DFT results

When Bi2Sb2STe5 (No. 10) is calculated with r²SCAN+rVV10 (remark: doubtful: it includes the strain energy of another functional's geometry), the heat of formation is -0.22 eV per atom.
When Cr3Pd2 (I4/mmm) is calculated with GGA-PBEsol, the heat of formation is 0.07 eV per atom.
Experimentally, Pb3O4 (P42/mbc) has a formation enthalpy of -718.6 kJ/mol (298 K, Kubaschewski thermochemical tables). We ran HSE06 hybrid DFT on minium (Pb3O4) and found that its heat of formation is -0.97 eV per atom.
We ran SevenNet-0 (machine-learned potential) on CrMn2Ga (No. 123) (remark: doubtful: it relaxed to a cell whose proportions differ from the given one's by over 8%) and found that its heat of formation is -0.08 eV per atom.
We ran SevenNet-l3i5 (machine-learned potential) on V10Mn (No. 12) and found that its heat of formation is -0.06 eV per atom.
We ran HSE06 hybrid DFT on CuGaBr4 (No. 82) and found that its heat of formation is -0.89 eV per atom.
When Mg3CdHgSeTe4 (No. 8) is calculated with r2SCAN meta-GGA, the heat of formation is -0.82 eV per atom.
When GaAlPSb (No. 8) is calculated with HSE06 hybrid DFT, the heat of formation is -0.37 eV per atom.
When Zr3TaSe8 (No. 166) is calculated with mBEEF (remark: doubtful: it includes the strain energy of another functional's geometry), the heat of formation is -1.22 eV per atom.
When Y3ScIn4 (No. 123) is calculated with rMS-RPBEl (remark: doubtful: it includes the strain energy of another functional's geometry), the heat of formation is -0.55 eV per atom.
When VSe2H (No. 160) is calculated with r²SCAN+D3(BJ), the heat of formation is -0.61 eV per atom.
We ran GGA-PBEsol on AuNi3In (C2/m) and found that its heat of formation is 0.01 eV per atom.
We ran PET-OMAD-S (machine-learned potential) on MoSnS4 (No. 59) (remark: doubtful: it includes the strain energy of another functional's geometry) and found that its heat of formation is -0.38 eV per atom.
We ran GGA-PBEsol on Mg2RuH6 (No. 225) and found that its heat of formation is -0.40 eV per atom.
When Sr2Ag2ZrSe4S (No. 8) is calculated with GGA-PBEsol, the heat of formation is -1.25 eV per atom.
When U2SbAsSe2 (No. 11) is calculated with DFT-LDA (remark: doubtful: it includes the strain energy of another functional's geometry), the heat of formation is -0.78 eV per atom.
We ran HSE06 hybrid DFT on LiCaBi (No. 62) (remark: doubtful: it includes the strain energy of another functional's geometry) and found that its heat of formation is -0.93 eV per atom.
When BaPtBi (No. 194) is calculated with r2SCAN meta-GGA, the heat of formation is -0.87 eV per atom.
We ran r2SCAN meta-GGA on AgBC4P3N (No. 160) and found that its heat of formation is 0.74 eV per atom.
When ScAsTe (No. 62) is calculated with r2SCAN meta-GGA, the heat of formation is -1.12 eV per atom.
We ran r²SCAN+rVV10 on CrCo (No. 51) (remark: doubtful: it includes the strain energy of another functional's geometry) and found that its heat of formation is 0.32 eV per atom.
We ran SCAN+rVV10 on RaCoO6At (P312) (remark: doubtful: it includes the strain energy of another functional's geometry) and found that its heat of formation is -1.44 eV per atom.
When Nb5In2 (No. 12) is calculated with HSE06 hybrid DFT (remark: doubtful: it includes the strain energy of another functional's geometry), the heat of formation is -0.04 eV per atom.
We ran HSE06 hybrid DFT on Fe3Co3NiPt (C2/m) (remark: doubtful: it relaxed to a cell whose proportions differ from the given one's by over 8%) and found that its heat of formation is -0.30 eV per atom.
We ran r²SCAN+D3(BJ)+SOC on PtAg8 (No. 139) (remark: doubtful: it includes the strain energy of another functional's geometry) and found that its heat of formation is -0.01 eV per atom.
We ran DFT-LDA on Ni4AgAl5 (No. 123) (remark: doubtful: it includes the strain energy of another functional's geometry) and found that its heat of formation is -0.58 eV per atom.
When KSr2BiO5 (No. 71) is calculated with HSE06 hybrid DFT, the heat of formation is -1.91 eV per atom.
When CoNi5Ga2 (I4/mmm) is calculated with SCAN+rVV10 (remark: doubtful: it includes the strain energy of another functional's geometry), the heat of formation is -0.24 eV per atom.
When Zr5TiZn6 (No. 65) is calculated with GGA-PBEsol, the heat of formation is -0.28 eV per atom.
We ran DFT-LDA on PtPd3Te2Se6 (No. 1) (remark: doubtful: it includes the strain energy of another functional's geometry) and found that its heat of formation is -0.36 eV per atom.
When Mo3Al2C (No. 213) is calculated with OFR2 (remark: doubtful: it includes the strain energy of another functional's geometry), the heat of formation is -0.22 eV per atom.
We ran HSE06 hybrid DFT on Hf3Rh2Co (No. 123) (remark: doubtful: it includes the strain energy of another functional's geometry) and found that its heat of formation is -0.65 eV per atom.